Formula  Space group  Functional  V/N [A^3/atom]  measured
InLiS$_2$  P$\bar{4}$m2  PET-MAD-S 1.6+D3(BJ) (machine-learned potential)  22  InLiS2 (Pna21): volume 22.43 Å³/atom (diffraction)
Mo$_4$W$_5$  C2/m  HSE06  16  -
ordered In$_{0.5}$Ga$_{0.5}$S  I4/mcm  GGA-PBEsol  22  -
Cd$_6$Ga$_2$N  Fm$\bar{3}$m  PET-OMAD-S (machine-learned potential)  19  -